Simulation summary

Task: estimate the PBE result for Ga2AlP3 [Imm2].
Answer: V/N 20.9 Å³/atom

Q: What does non-SCC DFTB (tight binding) give for alpha-cristobalite silica [P4₁2₁2, no. 92] (ε_[100] = +1.2%, uniaxial)?
A: The strain energy per atom is 0.428 meV atom⁻¹ and the uniaxial normal stress (compression negative) is 0.860 GPa.

Q: What does PBEsol give for orthorhombic K₂AuAs [Cmcm, no. 63]?
A: The lowest zone-centre optic mode frequency (negative when imaginary) is 43.64 1/cm.

Task: estimate the PBE0 result for InGaAlN3 [Cc] (-0.8% uniaxial strain along [010]).
Answer: calculated energy band gap 3.42 eV

Q: What does LDA give for tetragonal NbOCl₃ (niobium oxytrichloride) [P4₂/mnm, no. 136] (at a pressure of 4.5 GPa)?
A: The electron effective mass is 0.90 m0.

Task: estimate the PBEsol result for rhombohedral LiBTe₂ [R3m, no. 160].
Answer: N(E) within ~0.2 eV of EF 0.288 states/eV per atom and mean magnitude of the group velocity on the Fermi surface 3.441 10⁵ m/s

Q: What does GFN1-xTB (tight binding) give for a 2D sheet of WSSe (uniaxially strained in-plane by +3%, normal to a shortest lattice vector, remaining dimensions unchanged)?
A: The electron effective mass is 0.42 m0.

Task: estimate the PBEsol result for CsCl-type CoTi.
Answer: N(E) within ~0.2 eV of EF 1.117 states/eV per atom, mean magnitude of the group velocity on the Fermi surface 3.272 10⁵ m/s, spin polarization P close to the Fermi level 10.80 %, Voigt–Reuss–Hill shear modulus 53.54 GPa, Young's modulus (Voigt–Reuss–Hill average) 146.1 GPa and elastic stiffness coefficient c11 233.2 GPa
As measured, it has a shear modulus of 54 GPa, a Young's modulus of 143 GPa and a C11 of 203 GPa (rectangular parallelepiped resonance).

Task: estimate the PBE result for monoclinic ordered NbAs₀.₅P₀.₅ [Pc, no. 7] (ε_[010] = +1.5%, uniaxial).
Answer: V/N 17.0 Å³/atom

Q: What does PBE give for monoclinic Zn₃P₂O₈ [C2/c, no. 15] (ε_[001] = +2.4%, uniaxial)?
A: The distance from phosphorus to the furthest atom in its first coordination sphere is 1.585 angstrom and the average transverse strain is -0.626 %.

Task: estimate the MACE-MPA-0 (machine-learned potential) result for tetragonal Bi₂TiAlO₆ [P4/mmm, no. 123].
Answer: V/N 11.8 Å³/atom

Q: What does GW (G0W0 from PBE) give for orthorhombic ordered W₀.₅Mo₀.₅O₃ [Amm2, no. 38] (shear strain of +2.4% between the [100] and [010] directions)?
A: The calculated minimum vertical band gap is 2.414 eV.

Q: What does WC give for a 2D sheet of TiSe₂ (titanium diselenide)?
A: The lowest zone-centre optic mode frequency (negative when imaginary) is 120.0 1/cm.

Task: estimate the PBEsol result for Ge3C5 [P-43m] (on the lattice of Si3C5).
Answer: lowest zone-centre optic mode frequency (negative when imaginary) 226.3 1/cm

Q: What does PBE give for monoclinic KInP₂O₇ (potassium indium diphosphate) [C2, no. 5] (remark: doubtful: it includes the strain energy of another functional's geometry)?
A: The formation energy from the elements is -2.06 eV per atom.

Q: What does r²SCAN+rVV10 give for monoclinic CoPdNi₂Ge₄ [Pm, no. 6] ((001) plane strained biaxially by -3.6%)?
A: The N(E) within ~0.2 eV of EF is 0.312 states/eV per atom.

Q: What does AM05 give for orthorhombic HfSiO₄ (hafnium silicate) [Ima2, no. 46] (+1% strain along [100], no Poisson relaxation)?
A: The calculated minimum vertical band gap is 5.053 eV.

Q: What does r2SCAN give for GaAl2As3 [P3m1] (+1% biaxial strain in the (0001) plane)?
A: The (0001) out-of-plane strain is -0.455 %.

Task: estimate the r2SCAN result for hexagonal Cs₃AuTe [P6₃/mmc, no. 194].
Answer: theoretical density 3.778 g/cm^3, mean distance to the closest neighbouring atom 3.730 angstrom, lattice parameter a 8.569 angstrom, unit-cell parameter c 9.998 angstrom and average distance from the Te site to its 6 nearest neighbors 3.591 angstrom

Q: What does r2SCAN give for a 2D sheet of CuF₂ (copper(II) fluoride)?
A: The total magnetic moment per atom is 0.33 μB per atom.

Task: estimate the PBE result for orthorhombic MgHf₂O₅ [Cmcm, no. 63].
Answer: calculated energy band gap 4.98 eV

Q: What does r2SCAN give for trigonal FeNi₂O₃ [P3̄m1, no. 164]?
A: The calculated energy band gap is 0.00 eV.

Q: What does rev-vdW-DF2 give for rhombohedral V₂CoNiSi₈ [R3m, no. 160]?
A: The N(E) within ~0.4 eV of EF is 0.449 states/eV per atom.

Task: estimate the HSE06 result for Ba2YTaO6 [Fm-3m].
Answer: calculated minimum vertical band gap 4.972 eV
In experiments on Ba2YTaO6 (Fm-3m), the band gap is 4.6 eV (powder, diffuse reflectance).

Q: What does PBE give for tetragonal Bi₃FeAl₂O₉ [P4/mmm, no. 123]?
A: The N(E) within ~0.4 eV of EF is 0.229 states/eV per atom and the spin polarization P close to the Fermi level is -56.74 %.

Task: estimate the PBEsol result for Li3Cu3PAs [P3m1] (-1% uniaxial strain along [1-100]).
Answer: lattice parameter a 4.044 angstrom, unit-cell parameter c 7.460 angstrom, theoretical density 4.947 g/cm^3, mean distance to the closest neighbouring atom 2.398 angstrom, shortest As–X distance (X in the first shell) 2.391 angstrom and distance from arsenic to the furthest atom in its first coordination sphere 2.733 angstrom

Task: estimate the r2SCAN result for orthorhombic Y₂In₃N₅ [Immm, no. 71] (lattice parameters set to Y₂Sc₃N₅ values).
Answer: mean distance to the closest neighbouring atom 2.314 angstrom and average distance from the In site to its 6 nearest neighbors 2.327 angstrom

Task: estimate the PET-OMAD-S (machine-learned potential) result for tetragonal WTi₂ [I4/mmm, no. 139].
Answer: V/N 16.0 Å³/atom

Q: What does PET-OMat-S (machine-learned potential) give for Pt5RuGe2Si [Pm] (-2% biaxial strain in the (100) plane)?
A: The strain energy per atom is 6.835 meV atom⁻¹ and the direction-averaged in-plane stress σip (positive for tension) is -3.655 GPa.

Task: estimate the SevenNet-0 (machine-learned potential) result for FeAl [Pm-3m].
Answer: bulk modulus B0 190 GPa
Experiment gives FeAl (Pm-3m) a bulk modulus of 152 GPa (B2).

Task: estimate the PBE+D3(BJ) result for trigonal ordered W₀.₅Mo₀.₅S₁.₅Se₀.₅ [P3m1, no. 156] ((0001) plane strained biaxially by +2%, remaining dimensions unchanged).
Answer: mean distance to the closest neighbouring atom 2.449 angstrom, shortest W–X distance (X in the first shell) 2.428 angstrom and distance from tungsten to the furthest atom in its first coordination sphere 2.428 angstrom

Task: estimate the SevenNet-0 (machine-learned potential) result for rhombohedral ordered InGa₀.₅Al₀.₅O₃ [R3, no. 146] ((0001) plane strained biaxially by -4.5%).
Answer: V/N 10.5 Å³/atom